| compound | space group | case | method | remark | calculated band gap [eV] | experiment |
|---|---|---|---|---|---|---|
| barium nitride hydride | R-3m, No. 166 | biaxially strained by +1% in the (0001) plane | HSE06@PBE | - | 2.02 | - |
| AlBAs2 | P-4m2, No. 115 | biaxially strained by +2% in the (001) plane | PBEsol+SOC | - | 0.46 | - |
| cubic perovskite potassium zinc fluoride | - | - | HSE06@PBE | - | 6.29 | - |
| Zr2CP | P-3m1, No. 164 | - | GGA-PBEsol | - | 0.00 | - |
| CaF2-type cobalt disilicide | - | uniaxial [001] strain of -2% | GGA-PBEsol | - | 0.00 | - |
| Mg2CaSb2 | P-3m1, No. 164 | P = 3 GPa | GW (G0W0@PBE) | - | 1.33 | - |
| vacancy-ordered double perovskite cesium zirconium chloride | - | - | HSE06@PBE | - | 5.36 | Cs2ZrCl6 (Fm-3m): optical gap = 4.77 eV (nanostructure, UV-visible absorption onset) |
| ZnHgSe2 | P-4m2 | - | HSE | - | 0.97 | - |
| GeSi3 | P3m1, No. 156 | - | LDA | - | 0.34 | - |
| zinc selenide | - | biaxially strained by -2% in the (001) plane | r²SCAN | - | 1.88 | unstrained ZnSe (F-43m): band gap = 2.8 eV (bulk) |
| AlScN2 | P4/nmm, No. 129 | - | GGA-PBEsol | doubtful: the gap is so narrow that the bands may be crossed or inverted | 0.13 | - |
| CaSr3O4 | Pm-3m, No. 221 | - | GGA-PBE | - | 3.31 | - |
| AlBP2 | R3m, No. 160 | uniaxial [11-20] strain of +2%, laterally clamped | r²SCAN | - | 0.69 | - |
| O3-RhNaO2 | R-3m, No. 166 | (0001) biaxial strain, ε∥ = -4.5%, ε⊥ = 0 | GGA-PBEsol | - | 1.44 | unstrained RhNaO2 (R-3m): band gap = 1.8 eV (298 K, UV-vis diffuse reflectance) |
| VInNAs | R3m, No. 160 | - | LDA | doubtful | 0.00 | - |
| AlGaN2 | P3m1, No. 156 | biaxially strained by +1.2% in the (0001) plane | optB88-vdW | - | 2.58 | - |
| YGaN2 | P-4m2, No. 115 | - | GW (G0W0@PBE) | - | 1.10 | - |
| rock-salt magnesium selenide | Fm-3m, No. 225 | P = 3 GPa | HSE | - | 2.78 | MgSe (zincblende, F-43m) at ambient pressure: band gap = 4.0 eV |
| InGaN2 | R-3m, No. 166 | - | LDA | - | 0.39 | In0.5Ga0.5N (alloy, wurtzite, P63mc): band gap = 1.75 eV (film, 295 K, optical absorption) |
| potassium chloride | - | - | PBE0@PBE | - | 7.32 | band gap = 8.5 eV (NaCl structure, approximate value) |
| ZnNaAs | P4/nmm, No. 129 | - | LAK | - | 1.09 | - |
| aluminum arsenide | - | uniaxial [111] strain of +1%, laterally clamped | PBEsol+D3(BJ)+SOC | - | 1.21 | unstrained AlAs (F-43m): band gap = 2.16 eV (298 K) |
| zinc-blende BP | F-43m | +1.2% biaxial strain in the (001) plane | PBE0 | - | 2.42 | unstrained BP (F-43m): band gap = 2.0 eV (300 K) |
| stishovite (silica) | P4_2/mnm, No. 136 | P = 7.5 GPa | GW (G0W0@PBE) | - | 8.38 | SiO2 (P42/mnm) at ambient pressure: optical gap = 8.75 eV (single crystal, 290 K, optical absorption threshold) |